DFT results

Ag2TiZn [I4/mmm] by PET-OMAD-S (machine-learned potential) (remark: without LO-TO splitting) => highest-frequency Γ mode without LO–TO splitting 216 1/cm
beta-cristobalite silicon dioxide [I-42d] by DFT-PBEsol (remark: without LO-TO splitting) => highest-frequency Γ mode without LO–TO splitting 1105 1/cm; vs measured: SiO2 (P42/mnm): highest zone-centre phonon = 966.2 cm⁻¹ (Raman)